First-principles data

GGA-PBE run on hexagonal gallium nitride, (11-20) plane strained biaxially by -1.2% finished: volume per atom = 11.6 Å3/atom; vs experimental value: unstrained GaN (P63mc): volume 11.52 Å³/atom (diffraction)
GGA-PBEsol run on B8 magnesium telluride finished: volume per atom = 25.8 Å3/atom; vs experimental value: MgTe (P63mc): volume 33.00 Å³/atom (diffraction)